Calculated properties

At the r2SCAN+U level, K2CoI3Br (P21, monoclinic) (remark: the magnetic order is undecided) shows a largest atomic moment of 2.58 μB, a magnetisation of 0.11 T and a lead of parallel spins over the best other order of 0.0 meV per magnetic atom.

According to DFT (PBE), Nb5VSn2 (P-4m2, tetragonal) has a largest atomic moment of 0.58 μB, a magnetisation of 0.09 T, a size of the spin polarisation at Fermi level of 20 % and a lead of parallel spins over the best other order of 11 meV per magnetic atom.

According to r2SCAN+rVV10, KCuGaF6 (P-421m, tetragonal) has a volume of 13 Å³/atom. Experimentally, KCuGaF6 (P21/c) has a volume of 13.52 Å³/atom (diffraction).

According to DFT (PBE), Gd4Cu5Zn3 (Pm, monoclinic) has a largest atomic moment of 6.99 μB, a magnetisation of 0.00 T, a size of the spin polarisation at Fermi level of 0.0 % and a lead of parallel spins over the best other order of -13 meV per magnetic atom.

At the r2SCAN+rVV10 level, K3NaP6 (F222, orthorhombic) shows a volume of 26 Å³/atom.

According to r2SCAN+U+rVV10, Mg3NiO4 (I4/mmm, tetragonal) has a calculated least direct gap of 4.30 eV.

At the r2SCAN meta-GGA level, LiSc2Pt (Fm-3m, cubic) shows a formation energy of -0.8 eV/atom.

According to the RPA on the volume (on PBEsol's orbitals), Cu3NbS4 (copper niobium sulfide) (Fmm2, orthorhombic) has a volume by the RPA of 19.80 Å³ per atom. Experiment gives Cu3NbS4 (P-43m) a volume of 20.80 Å³/atom (294 K, diffraction).

At the r2SCAN+rVV10 level, K5TlP2S (Imm2, orthorhombic) shows a magnetic moment of 0.0 μB/atom.

At the r2SCAN meta-GGA level, Pr2Fe2O3Se2 (I4/mmm, tetragonal) shows a volume of 17 Å³/atom.

At the r2SCAN meta-GGA level, Ti3RhC2 (P63/mmc) shows a shear modulus of 96 GPa and a Young's modulus of 251 GPa.

At the r2SCAN+rVV10 level, La2BrCl2 (C2/m) shows a volume of 32 Å³/atom.

According to r2SCAN meta-GGA, Fe3O4 (triiron tetraoxide) (Cmmm, orthorhombic) has a magnetic moment of 0.0 μB/atom. Measurements on Fe3O4 (magnetite) find a saturation moment per atom of 0.586 μB (extrapolated to 0 K).

According to r2SCAN with spin-orbit coupling, BiCoS3 (Pnma, orthorhombic) has a spin splitting at the valence edge in r2SCAN of 0.000 meV, a Rashba coefficient of the valence edge in r2SCAN of 0.00 eV Å, a spin splitting at the conduction edge in r2SCAN of 0.000 meV, a Rashba coefficient of the conduction edge in r2SCAN of 0.00 eV Å and a valley splitting of the valence edge in r2SCAN of 0.000 meV.

According to DFT (PBE), Li2PdO3 (C2/m, monoclinic) has a density of 4.99 g/cm³, an energy above competing phases of -114 meV/atom and a cohesive energy of 4.01 eV/atom.

According to r2SCAN meta-GGA, TiW3 (P4/mmm) has a shear modulus of 107 GPa and a Young's modulus of 281 GPa.

According to r2SCAN+rVV10, KNaPtS2 (Cmc21, orthorhombic) has a magnetic moment of 0.0 μB/atom.

According to r2SCAN meta-GGA, Na3AuF4 (P-3m1, trigonal) has an electronic permittivity by r2SCAN of 2.80.

According to r2SCAN+U, Li5Fe3O8 (C2/m, monoclinic) has a density of 3.94 g/cm³ and an energy above competing phases of 28 meV/atom.

According to r2SCAN+rVV10, Lu2HgS2F4 (P-3m1) has a volume of 15 Å³/atom.

At the r2SCAN meta-GGA level, NaRh6Si3B (P-6m2, hexagonal) shows a formation energy of -0.6 eV/atom.

According to r2SCAN meta-GGA, FeMo3S4 (P-1, triclinic) has a magnetic moment of 0.0 μB/atom.

According to r2SCAN meta-GGA, Y2Mn3Co14 (R-3m, rhombohedral) has a volume of 13 Å³/atom.

According to HSE06 hybrid DFT, TmLuO3 (R32) (remark: 4f levels left out) has a calculated least direct gap of 5.94 eV.

According to DFT (PBE), EuP2N4 (I-4) has a magnetic moment of 1.0 μB/atom.

According to r2SCAN meta-GGA, WOs (P4/mmm, tetragonal) has a magnetic moment of 0.0 μB/atom.

At the HSE06 hybrid DFT level, LiYTeSe (C2/m, monoclinic) shows a magnetic moment of 0.0 μB/atom.

According to r2SCAN+rVV10, TaO2Cl (tantalum dioxide chloride) (Cmmm, orthorhombic) has a volume of 20 Å³/atom.

At the r2SCAN meta-GGA level, Co3Be7Si2 (I4/mmm, tetragonal) shows a largest atomic moment of 0.63 μB, a magnetisation of 0.00 T, a size of the spin polarisation at Fermi level of 0.0 % and a lead of parallel spins over the best other order of -2 meV per magnetic atom.

At the r2SCAN meta-GGA level, Ra2Cu3O4Br2 (I4/mmm, tetragonal) shows a largest atomic moment of 0.58 μB, a magnetisation of 0.04 T, a size of the spin polarisation at Fermi level of 51 % and a lead of parallel spins over the best other order of -30 meV per magnetic atom.

At the r2SCAN+U level, NaMnO2 (sodium manganese(III) oxide) (P21/c, monoclinic) shows a largest atomic moment of 3.29 μB, a magnetisation of 0.00 T and a lead of parallel spins over the best other order of -7 meV per magnetic atom. In the lab, NaMnO2 (C2/m) shows an ordered moment of 2.92 μB (for Mn, neutron powder diffraction).

At the r2SCAN+D4 level, C2H3O2Cl (P21, monoclinic) shows a magnetic moment of 0.0 μB/atom.